| Compound | Symmetry | Case | expt. | Theory | Remark | Result |
|---|---|---|---|---|---|---|
| SiGeO4 | Cmmm | neutral silicon on the germanium site (Si_Ge), vs. pure elements, 24 atoms/cell | - | SevenNet-0 (machine-learned potential) | - | formation energy -2.83 eV |
| Zn4SnSiO8 | F-43m | - | - | rigid-ion Morse (force field) | - | B0 154 GPa |
| NaNO2 (010) surface | Imm2 | slab thickness = 11.0 Å | - | PBE | - | E_vac − E_CBM 4.28 eV |
| rock-salt SnP | Fm-3m | neutral P vacancy, 32-atom cell | - | PBE | doubtful | mean density of states in a window of roughly ±0.4 eV centred on EF 0.391 states/eV per atom |
| RbO | Immm | - | formation enthalpy -472 kJ/mol for Rb2O2 (298 K) | r2SCAN | - | enthalpy of formation -1.17 eV per atom |
| MoNiSi | F-43m | - | - | PBE | - | lattice parameter along the a axis 5.604 angstrom |
| monoclinic Cr3Se4 (001) surface | - | slab thickness = 17.2 Å | - | PBEsol | - | magnetic moment per atom 1.43 Bohr magnetons per atom |
| In5PAs2Sb2 | R3m | - | - | PBE | - | lattice parameter along the a axis 4.470 angstrom; unit-cell parameter c 54.86 angstrom; ρ 5.240 g/cm³; average distance from each atom to its closest neighbor 2.703 angstrom; minimum interatomic distance 2.580 angstrom |
| wurtzite AlP (11-20) surface | - | slab thickness = 9.7 Å | - | PBEsol | - | average distance from each atom to its closest neighbor 2.336 angstrom; slab thickness between the outermost nuclei 8.054 angstrom; minimum interatomic distance 2.298 angstrom |
| Heusler ScCu2In | Fm-3m | - | a = 6.362 Å (diffraction) | PBE | - | lattice parameter along the a axis 6.430 angstrom; ρ 7.169 g/cm³; average distance from each atom to its closest neighbor 2.784 angstrom; minimum interatomic distance 2.784 angstrom |
| La2YLuO6 | Pm | N substituting for O (next to 2 La, 2 Lu and 1 Y), 1 in 24 | - | PBE | - | calculated largest energy gap near the Fermi level 2.696 eV; calculated gap between the highest occupied and lowest unoccupied levels 0.547 eV |
| Sn4As3 | R-3m | neutral arsenic monovacancy (V_As) (site 1 of 2), 28-atom supercell | - | r2SCAN | - | mean density of states in a window of roughly ±0.4 eV centred on EF 0.314 states/eV per atom |
| CsCl-type SiRu | Pm-3m | (110) surface, 4.1 Å film | - | r2SCAN | - | mean density of states in a window of roughly ±0.2 eV centred on EF 0.630 states/eV per atom |
| InGa3As4 | Cm | substitutional tin on the arsenic site (Sn_As) (site 1 of 8), site fraction 1/24 | - | PBEsol | - | lattice parameter along the a axis 7.088 angstrom; unit-cell edge length b 4.093 angstrom; unit-cell parameter c 26.87 angstrom; average nearest-neighbor distance at the 4-coordinate dopant site 2.585 angstrom; change in average atomic volume 0.969 % |
| ZrMoS4 | Pmmn | sheet, 2 layers | - | PBE+D3(BJ) | - | E_vac − EF 6.14 eV |
| SiSn | Pmma | substitutional sulfur on the tin site (S_Sn), site fraction 1/16 | - | PBE | - | mean density of states in a window of roughly ±0.4 eV centred on EF 0.151 states/eV per atom |
| GeSi6 | P1 | Sn substituting for Ge (site 1 of 2), 1 in 4 | - | PET-OMat-S (machine-learned potential) | - | substitutional energy 0.49 eV |
| YSc2InN4 (100) surface | I-4m2 | slab thickness = 6.9 Å | - | PET-OMAD-S (machine-learned potential) | - | surface energy 1.05 J/m^2 |
| CdO | - | (110) film, about 9 Å thick, with Cu for the outermost Cd | - | r2SCAN | doubtful | E_vac − E_CBM 5.68 eV |
| AuSn2 | I4/mmm | - | - | rev-vdW-DF2 | - | mean density of states in a window of roughly ±0.2 eV centred on EF 0.377 states/eV per atom |
| Sn4S5Se2Te | Cm | P substituting for Se, 1 in 4 | - | r2SCAN+rVV10 | doubtful: it includes the strain energy of another functional's geometry | substitutional energy 1.80 eV |
| B3NP2 (100) surface | Imm2 | slab thickness = 9.0 Å | - | vdW-DF-cx | - | valence band maximum below the vacuum level 5.70 eV |
| 1T-TiSe2 | - | isolated sheet, 2-layer slab | - | SCAN | doubtful | E_vac − EF 5.45 eV |
| omega-phase Ti (0001) surface | - | slab thickness = 13.2 Å | - | PBEsol | - | mean density of states in a window of roughly ±0.2 eV centred on EF 1.341 states/eV per atom |
| Al2Cu | P-3m1 | (0001) surface, 6.2 Å film | - | PBE | - | surface energy 1.11 J/m^2 |
| AlSb | Cmc21 | neutral antimony self-interstitial (Sb_i), (11-20) biaxial strain ε = +1.2%, 32-atom cell, Al-rich limit | - | PBE | - | formation energy 2.64 eV |
| ScAl5N6 (010) surface | C2/m | slab thickness = 13.2 Å | - | HSE06 | - | calculated band gap Eg 2.05 eV |
| Au4Ga2Sn4BiSb | P-42m | - | - | PET-OMat-S (machine-learned potential) | - | highest Gamma-point phonon wavenumber of the calculated cell 150.9 1/cm; mixing energy relative to Au2GaSn2Sb and Au2GaSn2Bi in the P-4m2 structure -0.033 meV/atom |
| Li3Au | Fm-3m | neutral Li vacancy (next to 8 Li), 32-atom cell, Au-rich | - | PBE+D3 | doubtful: it includes the strain energy of another functional's geometry | formation energy 0.07 eV |
| NiCu6 (100) surface | C2/m | slab thickness = 12.4 Å | - | LDA | doubtful: it includes the strain energy of another functional's geometry | surface energy 2.02 J/m^2 |
| Be2Zn6S6TeSe | Pm | - | - | MS2 | doubtful: it includes the strain energy of another functional's geometry | mixing energy relative to BeZn3S3Se and BeZn3S3Te in the R3m structure 2.735 meV/atom |
| CrOCl | - | Se substituting for Cl in a sheet, 25% Se | - | LDA | - | vertical distance between the top and bottom atoms 5.095 angstrom; average nearest-neighbor distance at the 2-coordinate dopant site 2.303 angstrom; relative variation of the area per atom -0.247 % |